GaAlAs$_{2}$ (P3m1) | DFT-PBEsol (remark: doubtful) | static dielectric constant κ 13.5
Ag9NiSn3 (P31m) | DFT-PBE | volume per atom 18.9 Å³/atom
Cd$_{3}$Zn$_{2}$S$_{5}$ (R3m), +2% [11$\bar{2}$0] uniaxial strain | DFT-PBE | volume per atom 23.8 Å³/atom
Ti$_{2}$Mo$_{2}$CN (Imm2), (100) biaxial strain, ε = +1.6% | DFT-PBEsol | first-shell N bond distance (max.) 2.136 angstrom | ε$_{⊥}$ (normal to the (100) plane) -0.863 %
Mg$_{2}$STe (P4/mmm), under 4 GPa pressure | DFT-PBEsol | volume per atom 20.6 Å³/atom
Pt$_{2}$TiCu$_{9}$ (P4/mmm) | DFT-PBEsol | calculated density 11.20 g cm⁻³ | ⟨d$_{NN}$⟩ 2.592 angstrom | cell length a 3.699 angstrom | c-axis lattice parameter 10.94 angstrom | average of the 12 shortest interatomic distances from the Ti site 2.600 angstrom
Zn$_{2}$SSe (P3m1) | DFT-HSE06 | computed band gap 2.46 eV
SnSiO$_{4}$ (Pc), (001) biaxial strain, ε = -2% | TPSS | computed minimum vertical band gap 2.930 eV
Ti$_{2}$NbN$_{3}$ (C2/m), C2/m site ordering, fraction of unlike pairs = 50% | DFT (LDA) | volume per atom 9.5 Å³/atom
CuSn2 (I4/mmm) | DFT (LDA) | density of states N(E) averaged over approximately E$_{F}$ ± 0.2 eV 0.386 states/eV per atom | mean Fermi velocity ⟨v$_{F}$⟩ 10.04 10⁵ m/s
LiC (Immm), (001) biaxial strain, ε = +1% | DFT-PBE | volume per atom 12.0 Å³/atom; vs expt.: unstrained LiC (Immm): volume = 11.99 Å³/atom (diffraction)
Hg$_{2}$ZnSeTe$_{2}$ (I$\bar{4}$m2) | DFT-HSE06 | computed minimum vertical band gap 0.327 eV
Zn2STe (P-4m2), -2% biaxial strain in the (001) plane | DFT-PBE | lowest optical-branch frequency at the BZ center (negative for an imaginary mode) 71.76 cm⁻¹
Zr3SiO8 (Amm2), on the lattice of Zr3TiO8 | DFT-r2SCAN | ⟨d$_{NN}$⟩ 1.942 angstrom | average of the 4 shortest interatomic distances from the Si site 1.849 angstrom
α-quartz SiO2 (P3221) | DFT-r2SCAN | volume per atom 12.7 Å³/atom; vs expt.: volume = 12.54 Å³/atom (diffraction)
Fe$_{2}$SeTe (Pmmn), -0.8% [001] uniaxial strain | SevenNet-0 (machine-learned potential) (remark: doubtful: it relaxed to a cell whose proportions differ from the given one's by over 8%) | strain energy per atom 0.114 meV/atom | uniaxial stress (+ tensile, − compressive) -0.266 GPa
orthorhombic perovskite YScO$_{3}$, (001) biaxial strain, ε = +3% | DFT-PBE | hole effective mass m$_{h}$* harmonically averaged over directions 1.101 m_e | strain energy per atom 18.82 meV/atom | average in-plane stress (σ$_{xx}$ + σ$_{yy}$)/2 (tensile > 0) 7.949 GPa
W$_{12}$Pt$_{2}$AgAl (P2/m) | EAM (force field) (remark: without LO-TO splitting) | top zone-centre optical mode 288 cm⁻¹
Mg$_{2}$Cu$_{3}$O$_{5}$ (I$\bar{4}$m2) | DFT-PBE | net magnetic moment μ 0.00 μB per atom
Sr$_{3}$SnTi$_{2}$O$_{9}$ (Cmmm), (001) biaxial strain, ε = +0.8% | MACE-MPA-0 (machine-learned potential) | strain energy per atom 1.659 meV/atom | average in-plane stress (σ$_{xx}$ + σ$_{yy}$)/2 (tensile > 0) 2.558 GPa
Sr$_{2}$IrO$_{4}$ (I4/mmm), under 4.5 GPa pressure | DFT-r2SCAN | density of states N(E) averaged over approximately E$_{F}$ ± 0.2 eV 0.488 states/eV per atom
Cd2In3GaO8 (R-3m) | PW91 (remark: doubtful: it includes the strain energy of another functional's geometry) | E$_{form}$ -1.51 eV atom⁻¹
WMoSe3Te (P3m1), -2.25% uniaxial strain along [11-20] | GW (G0W0 from PBE) (remark: doubtful) | computed minimum vertical band gap 1.330 eV
GeSi$_{3}$ (R$\bar{3}$m) | MACE-MPA-0 (machine-learned potential) | modulus of rigidity (Hill average) 45.95 GPa | Young's modulus (Voigt–Reuss–Hill average) 116.0 GPa | second-order elastic constant C$_{11}$ 151.2 GPa | second-order elastic constant C$_{12}$ 50.13 GPa | second-order elastic constant C$_{13}$ 41.14 GPa | second-order elastic constant C$_{33}$ 163.9 GPa